Computed values

When monoclinic RuPd₂NiSi₈ (space group #8) is calculated with WC, the calculated band gap is 0.00 eV. We ran MS2 on the (112̄0) face of hexagonal Cu₂SnBi (space group #187) (d_slab = 4.2 Å) (remark: doubtful) and found that its density of states within about 0.2 eV of the Fermi level is 0.386 states/eV per atom. We ran PBEsol on a substitutional Pb impurity at the Sn site (Pb_Sn) in orthorhombic Sr₂SnS₄ (space group #40) (1 out of 4) and found that its substitution energy is 1.26 eV. Experimentally, Te (P3221) has a band gap of 0.34 eV (crystalline Te). We ran HSE06 on trigonal Te (space group P3221) and found that its calculated smallest direct gap is 0.607 eV. We ran PBEsol on trigonal In₂GaTe₂Se (space group #156) and found that its density of states within about 0.4 eV of the Fermi level is 0.387 states/eV per atom. We ran LDA on the neutral Sn vacancy (V_Sn) in rhombohedral Rb₂Sn₂O₃ (space group #166) (supercell of 28 atoms) (remark: doubtful: the moment doesn't fit the electron count, so bands are partly filled on this k-mesh) and found that its calculated widest gap near the Fermi level is 1.891 eV and its calculated gap between filled and empty levels is 0.000 eV. When the (112̄0) face of rhombohedral PbCdSSe (space group #160) (d_slab = 4.2 Å) is calculated with PBE, the ionization potential is 5.18 eV. We ran r2SCAN+SOC on tetragonal LiRh₂Si₂ (space group #127) and found that its density of states within about 0.4 eV of the Fermi level is 0.235 states/eV per atom. When trigonal In₂GaSbAs₂ (space group #156) is calculated with SevenNet-l3i5 (machine-learned potential), the formation energy is -0.22 eV per atom. We ran PBEsol on the (1 0 0) face of tetragonal V₂Al₅ (space group #127) (d_slab = 4.5 Å) and found that its density of states within about 0.2 eV of the Fermi level is 1.421 states/eV per atom. In experiments on BaTe (Fm-3m), the volume is 42.62 Å³/atom (diffraction). When rock-salt BaTe (space group #225) is calculated with PET-MAD-S 1.6 (machine-learned potential), the volume is 43.7 Å³ per atom. When the (10-10) surface of hexagonal-diamond Ge (space group P63/mmc) (10.4 Å film, hydrogen-capped) is calculated with r2SCAN+rVV10, the ionization potential is 4.45 eV. When the (112̄0) face of hexagonal ordered Ta₀.₅Nb₀.₅N (space group #187) (d_slab = 7.4 Å) is calculated with r2SCAN+SOC, the work function is 4.03 eV. We ran PET-OMAD-S (machine-learned potential) on monoclinic ordered Ga₀.₅Al₀.₅Sb₀.₇₅As₀.₂₅ (space group #6) and found that its shear modulus (Hill average) is 29.37 GPa, its Young's modulus (Hill average) is 74.21 GPa, its highest zone-centre vibration of the computed cell is 330.1 cm⁻¹, its energy of mixing from GaAlSb2 and GaAlAs2 in the R3m structure is 9.291 meV/atom, its Poisson's ratio (Hill average) is 0.264 and its Vickers hardness (empirical estimate) is 4.434 GPa. We ran PBEsol on a neutral Li interstitial in Sr2MgH6 (space group P-3m1) (27-atom cell, from the pure elements) and found that its formation energy is 0.72 eV. We ran PW91 on the (112̄0) face of hexagonal LiO (d_slab = 7.9 Å) and found that its electron affinity is 2.79 eV. We ran LDA on the (1 0 0) face of orthorhombic ZrPtSi₂ (space group #31) (d_slab = 4.1 Å) and found that its surface energy is 1.55 J/m². When a neutral Ta-on-Nb antisite defect (Ta_Nb) in orthorhombic ordered Ta₀.₅Nb₀.₅As₀.₅P₀.₅ (space group #44) (supercell of 36 atoms) is calculated with PBE, the mean outward shift of the defect site's first shell of neighbours is 0.000 Å and the largest shift of a host atom is 0.004 Å. When Cd substituting for In in InGa3Al2N6 (space group P-4m2) (1 in 4) is calculated with PBEsol (remark: doubtful), the net spin moment of the cell is 0.335 μB and the largest spin moment on one atom is 0.057 μB. Experimentally, ZrCl4 (P2/c) has a volume of 27.82 Å³/atom (diffraction). We ran LDA on monoclinic ZrCl₄ (space group #13) and found that its volume is 23.5 Å³ per atom. When a (010) thin film of TaW (around 9 Å thick, {110} surface in the parent cubic setting) is calculated with PW91, the density of states within about 0.2 eV of the Fermi level is 0.811 states/eV per atom. We ran RPBE on a (110) thin film of MgO (around 10 Å in thickness) and found that its calculated band gap is 2.11 eV. We ran LDA on CdAlGaSe4 (space group I-4) and found that its hole mass (harmonic mean over directions) is 0.287 m_e, its shear modulus (Hill average) is 22.63 GPa, its Young's modulus (Hill average) is 57.55 GPa, its elastic constant C11 is 61.55 GPa, its elastic constant C12 is 27.97 GPa and its elastic constant C13 is 34.99 GPa. We ran LDA on the neutral Ge vacancy (V_Ge) (next to 3 Ge and 1 Si) in monoclinic Ge₅Si (space group #8) (supercell of 30 atoms) and found that its calculated gap between filled and empty levels is 0.000 eV.